Computed values

Formula, Space group, System, expt., Theory, Volume [Å³/atom]
hexagonal CdTe, -, -, CdTe (F-43m): volume = 34.01 Å³/atom (diffraction), revPBE+D3(BJ), 33.8
NbVO4, I41md, -3% uniaxial strain along [001], -, PET-OMat-S (machine-learned potential), 11.5
orthorhombic La3NbO7, "Cmcm, orthorhombic", -, volume = 15.01 Å³/atom (diffraction), PET-OMat-S (machine-learned potential), 15.3
trigonal PtS2, "P-3m1, trigonal", -, volume = 18.26 Å³/atom (diffraction), PBE+D3(BJ), 17.3
Ni2In-type MnNiGe, -, -3% uniaxial strain along [1-100], -, GGA-PBE, 12.5
tetragonal Fe4Co3Ni, "P4/mmm, tetragonal", -, -, MACE-MPA-0 (machine-learned potential), 11.7
tetragonal BaTiO3, P4mm, -1% biaxial strain in the (100) plane, unstrained BaTiO3 (P4mm): volume = 12.85 Å³/atom (diffraction), GGA-PBEsol, 12.5
InP, -, +1% biaxial strain in the (001) plane, unstrained InP (F-43m): volume = 25.41 Å³/atom (diffraction), GFN1-xTB (tight binding), 26.9
trigonal TiW, "P3m1, trigonal", -, -, r²SCAN, 16.7
rhombohedral ordered Mg0.5Zn0.5O, "R-3m, rhombohedral", +1% biaxial strain in the (0001) plane, -, rigid-ion Morse (force field), 9.4
GaP, -, -, volume = 20.24 Å³/atom (diffraction), PBE+D3(BJ), 20.7
HfTiW2Si4, Pmm2, -, -, rev-vdW-DF2, 15.7
Ga3Te4, Fd-3m, -, -, PBE+D3, 29.1
4H-GeC, P63mc, started as P63mc, -, r²SCAN, 11.9
orthorhombic ZnIn2Se4, "Fmm2, orthorhombic", -, ZnIn2Se4 (I-4): volume = 26.60 Å³/atom (diffraction), GGA-PBEsol, 26.5
tetragonal Pb2AlNbO6, "P4/mmm, tetragonal", +3.6% biaxial strain in the (110) plane, -, GGA-PBEsol, 12.7
hexagonal MoSeTe, "P-6m2, hexagonal", +2.25% uniaxial strain along [1-100], -, DFT-LDA, 21.9
tetragonal La2CoAlO6, "P4/mmm, tetragonal", +2% biaxial strain in the (100) plane, -, GGA-PBE, 11.4
MgSiN2, P3m1, -, -, SevenNet-l3i5 (machine-learned potential), 11.2
monoclinic Al4NPAs2, "Cm, monoclinic", -1.5% biaxial strain in the (001) plane, -, MACE-MPA-0 (machine-learned potential), 18.5
Y3ReB7, Cmcm, -2.4% biaxial strain in the (001) plane, unstrained Y3ReB7 (Cmcm): volume = 11.86 Å³/atom (diffraction), PET-OMat-S (machine-learned potential), 11.4
cubic NaLiSiH6, "F-43m, cubic", -0.5% uniaxial strain along [111], -, PBEsol+D3(BJ), 9.0
rhombohedral HfWCSi, "R3m, rhombohedral", -0.8% biaxial strain in the (0001) plane, -, GGA-PBEsol, 13.9
monoclinic AuCu3Sn4, "P2/m, monoclinic", -, -, GGA-PBE, 20.9